AgTi2TaS6 [P-31m] was studied in r²SCAN+rVV10, where its atomic volume equals 19.4 A^3/atom.
As measured, TcKO4 (I41/a) has a volume of 16.99 Å³/atom (diffraction). Within r²SCAN, scheelite-type TcKO<sub>4</sub> [#88] is found to have an atomic volume of 16.8 A^3/atom.
ZnLi<sub>2</sub>H<sub>4</sub> [#227] was studied in r²SCAN, where its atomic volume equals 8.6 A^3/atom.
NiCoSc [#74] was studied in r²SCAN, where its atomic volume equals 13.5 A^3/atom.